{"formula": "Hf5S5Se3Te2", "sg": "#8", "case": "2D slab, 2 layers", "xc": "optPBE-vdW", "theoretical smallest direct gap [eV]": 0.212}
{"formula": "(010) CsCl2 surface", "sg": "#12", "case": "7.1 Å film", "xc": "HSE06 hybrid DFT", "theoretical smallest direct gap [eV]": 2.243}
{"formula": "LiZrRhSn", "sg": "#216", "xc": "DFT-LDA", "theoretical smallest direct gap [eV]": 1.895}
{"formula": "SrSiV2O8", "sg": "#147", "xc": "HSE06 hybrid DFT", "theoretical smallest direct gap [eV]": 4.666}
{"formula": "Pt3SeS5", "sg": "#8", "xc": "HSE06+D3", "theoretical smallest direct gap [eV]": 1.552, "hole mass (harmonic mean over directions) [m_e]": 1.061}
{"formula": "(100) BeHg3Te4 surface", "sg": "#121", "case": "15.7 Å film", "xc": "HSE06 hybrid DFT", "remark": "doubtful: the cells may differ in a second way, such as a distortion that only some of them made, so their differences needn't come from the stated change", "theoretical smallest direct gap [eV]": 1.490}
{"formula": "(100) Ag2HgGeSe4 surface", "sg": "#121", "case": "14.7 Å film", "xc": "HISS+SOC", "theoretical smallest direct gap [eV]": 1.499}
{"formula": "GeS", "sg": "R3m", "xc": "DFT-LDA", "theoretical smallest direct gap [eV]": 0.301, "lab value": "GeS (Pnma): smallest direct gap = 1.6 eV (single crystal, room-temperature absorption)"}
{"formula": "(11-20) Na2SrO2 surface", "sg": "#164", "case": "11.2 Å film", "xc": "HISS+SOC", "theoretical smallest direct gap [eV]": 3.663}
{"formula": "VOF3", "sg": "#36", "case": "2D slab, 1 layer", "xc": "DFT-LDA", "theoretical smallest direct gap [eV]": 3.479}
{"formula": "Rb2AgCl7", "sg": "C2/m", "case": "(010) surface, 10.3 Å film", "xc": "r2SCAN meta-GGA", "theoretical smallest direct gap [eV]": 0.849}
{"formula": "(100) SrSnS2 surface", "sg": "#31", "case": "10.4 Å film", "xc": "HSE06 hybrid DFT", "theoretical smallest direct gap [eV]": 1.220}
{"formula": "TiSiO4", "case": "film, in (010) orientation,, about 9 Å thick (on the ordered crystal's own axes), with S for the outermost O", "xc": "HISS", "theoretical smallest direct gap [eV]": 2.133}
{"formula": "(010) Ga3AlBAs5 surface", "sg": "#8", "case": "3.9 Å film", "xc": "HSE06 hybrid DFT", "theoretical smallest direct gap [eV]": 2.436}
{"formula": "ceria (CeO2)", "sg": "Fm-3m", "case": "(111) surface, 15.6 Å film", "xc": "HSEsol", "theoretical smallest direct gap [eV]": 3.626, "lab value": "bulk CeO2 (cubic fluorite, Fm-3m): smallest direct gap = 3.27 eV (powder, UV-vis absorption)"}
{"formula": "HfO2", "sg": "#31", "xc": "r2SCAN meta-GGA", "theoretical smallest direct gap [eV]": 4.644, "lab value": "HfO2 (monoclinic, P21/c): smallest direct gap = 5.61 eV (powder, 300 K, diffuse reflectance)"}
{"formula": "Cs2OsO2Cl4", "sg": "I4/mmm", "xc": "HSE06 hybrid DFT", "theoretical smallest direct gap [eV]": 3.419, "hole mass (harmonic mean over directions) [m_e]": 3.136}
{"formula": "(11-20) MgAgCl3 surface", "sg": "#148", "case": "13.0 Å film", "xc": "HISS", "theoretical smallest direct gap [eV]": 5.067}
{"formula": "SrHOI", "sg": "Pnma", "xc": "HSE06 hybrid DFT", "theoretical smallest direct gap [eV]": 4.798}
{"formula": "(010) RbNa2AuO2 surface", "sg": "#58", "case": "10.1 Å film", "xc": "r2SCAN+SOC", "theoretical smallest direct gap [eV]": 1.647}
{"formula": "(11-20) ZnSiO3 surface", "sg": "#160", "case": "7.8 Å film", "xc": "HSE06 hybrid DFT", "theoretical smallest direct gap [eV]": 4.735}
{"formula": "GeO2", "case": "film, in (001) orientation,, about 10 Å thick, with Te for the outermost O", "xc": "HSE06 hybrid DFT", "theoretical smallest direct gap [eV]": 2.423}
{"formula": "Pb3TeO4I2", "sg": "Amm2", "xc": "HISS+SOC", "theoretical smallest direct gap [eV]": 2.860}
{"formula": "(100) GaB2As2Sb surface", "sg": "#44", "case": "3.5 Å film", "xc": "HSE06 hybrid DFT", "theoretical smallest direct gap [eV]": 1.990}